1. CdZnSiGeAs₄ (I4̄, #82), Ge-site Bi, 1 in 5: r2SCAN calculated widest gap in the density of states around E_F 0.519 eV, calculated ε(lowest unoccupied) − ε(highest occupied) 0.000 eV
2. indium nitride (InN), In-site Rh, 1 in 18: r²SCAN0 (remark: doubtful) calculated widest gap in the density of states around E_F 0.898 eV; vs experiment: undoped InN (P63mc): band gap 0.7 eV (approximate)
3. Ca3V2O8 (C2/m), Ta substituting for V, 1 in 8: HSE06 (remark: doubtful: the cell isn't fully relaxed) calculated widest gap in the density of states around E_F 5.167 eV, calculated ε(lowest unoccupied) − ε(highest occupied) 5.167 eV; vs experiment: undoped Ca3V2O8 (R3c): optical gap 3.5 eV (fundamental absorption boundary, optical absorption)
4. HfSn₃S₆Se₂ (C2/m, #12), neutral S-on-Se antisite, 24-atom cell: HSE06 calculated widest gap in the density of states around E_F 1.298 eV, calculated ε(lowest unoccupied) − ε(highest occupied) 1.298 eV
5. MgHgSi₂P₄ (I4̄, #82), Hg-site Ag, 1 in 5: PBEsol+D3(BJ) calculated widest gap in the density of states around E_F 1.134 eV, calculated ε(lowest unoccupied) − ε(highest occupied) 0.000 eV
6. ordered Cs₀.₄Li₀.₆At (C2/m, #12): HSE06 calculated widest gap in the density of states around E_F 3.707 eV, calculated ε(lowest unoccupied) − ε(highest occupied) 3.707 eV
7. Zn₆STe₅ (Pm, #6), Zn-site Al (site 5 of 6), 1 in 12: HSE06 calculated widest gap in the density of states around E_F 1.634 eV, calculated ε(lowest unoccupied) − ε(highest occupied) 0.000 eV
8. ordered Ba₀.₅Ca₀.₅Te₂ (P4/nbm, #125), Ca-site Sr, 1 in 8: M06-SX calculated widest gap in the density of states around E_F 1.202 eV, calculated ε(lowest unoccupied) − ε(highest occupied) 1.202 eV
9. NaNiO₆I (P312, #149), neutral native Ni interstitial, 27-atom cell: DD-RSH-CAM calculated widest gap in the density of states around E_F 3.020 eV, calculated ε(lowest unoccupied) − ε(highest occupied) 3.020 eV, total magnetic moment per cell 4 μ_B, largest atomic spin magnetic moment 1.266 μ_B
10. Cs₃MnH₅ (I4/mcm, #140): HSE06 calculated widest gap in the density of states around E_F 3.286 eV, calculated ε(lowest unoccupied) − ε(highest occupied) 3.286 eV, largest atomic spin magnetic moment 3.789 μ_B
11. CdMnBr4 (R-3m), Ga substituting for Mn, 1 in 4: r²SCAN+rVV10 (remark: doubtful: the moment doesn't fit the electron count, so bands are partly filled on this k-mesh) calculated widest gap in the density of states around E_F 0.953 eV, calculated ε(lowest unoccupied) − ε(highest occupied) 0.000 eV
12. fergusonite LaNbO4 (C2/c), Zn substituting for Nb, 1 in 4: DD-RSH-CAM (remark: doubtful) calculated widest gap in the density of states around E_F 2.198 eV; vs experiment: undoped LaNbO4 (monoclinic fergusonite, C2/c): band gap 4.35 eV (powder, UV-vis diffuse reflectance)
13. In₈Te₃Se₄S (P3m1, #156), neutral vacant Se site (site 4 of 4), 48-atom cell: HISS+SOC calculated widest gap in the density of states around E_F 0.724 eV, calculated ε(lowest unoccupied) − ε(highest occupied) 0.724 eV
14. Cu3AsS4 (Pmn21), P substituting for S (site 2 of 3), 1 in 16: HSE06 calculated widest gap in the density of states around E_F 0.614 eV, calculated ε(lowest unoccupied) − ε(highest occupied) 0.000 eV; vs experiment: undoped Cu3AsS4 (Pmn21): band gap 1.24 eV
15. Na2CdSnCl6 (R3), neutral Sn-on-Na antisite (site 2 of 2), 30-atom cell: HSE06 (remark: doubtful: the cell may not be fully relaxed) calculated widest gap in the density of states around E_F 2.697 eV, calculated ε(lowest unoccupied) − ε(highest occupied) 0.497 eV, largest atomic spin magnetic moment 0.286 μ_B
16. Hg₂Zn₄SeTe₅ (Cm, #8), Hg-site Al (next to 2 Se and 2 Te), 1 in 6: PBEsol calculated widest gap in the density of states around E_F 0.314 eV, calculated ε(lowest unoccupied) − ε(highest occupied) 0.000 eV
17. HfSnS₄, S-site P (next to 1 Hf and 2 Sn) in a sheet, 12.5% P: LAK calculated widest gap in the density of states around E_F 1.055 eV, calculated ε(lowest unoccupied) − ε(highest occupied) 1.055 eV
18. CsCuZnSe₂ (Cmme, #67): HSE06 calculated widest gap in the density of states around E_F 3.098 eV, calculated ε(lowest unoccupied) − ε(highest occupied) 3.098 eV
19. strontium dialuminate (SrAl₄O₇) (C2/c, #15), Al-site Sb (site 2 of 2), 1 in 16: DD-RSH-CAM calculated widest gap in the density of states around E_F 6.398 eV, calculated ε(lowest unoccupied) − ε(highest occupied) 6.398 eV; vs experiment: SrAl4O7 (C2/c): optical gap 5.11 eV (powder, doped with 15% Dy3+, combustion synthesis, UV absorption)
20. KNiRhCl6 (P312): GW (G0W0 from r²SCAN) calculated widest gap in the density of states around E_F 4.026 eV, calculated ε(lowest unoccupied) − ε(highest occupied) 4.026 eV
21. Ga2S2Te (I41md), Br substituting for S, 1 in 12: vdW-DF3-opt2 calculated widest gap in the density of states around E_F 1.619 eV, calculated ε(lowest unoccupied) − ε(highest occupied) 0.000 eV
22. Bi2Sb2Se3Te3 (C2/m): HSE06+D3(BJ) calculated widest gap in the density of states around E_F 0.544 eV, calculated ε(lowest unoccupied) − ε(highest occupied) 0.544 eV
23. wolframite-type NiMoO4 (P2/c), Au substituting for Mo, 1 in 4: HSE06 (remark: not the ground state; doubtful) calculated widest gap in the density of states around E_F 0.986 eV; vs experiment: undoped NiMoO4 (P2/c): band gap 1.7 eV (polycrystal, 295 K, optical reflectance edge)
24. InGa₄BAs₆ (P4̄m2, #115), In-site Al, 1 in 4: DD-PBE0 calculated widest gap in the density of states around E_F 0.763 eV, calculated ε(lowest unoccupied) − ε(highest occupied) 0.763 eV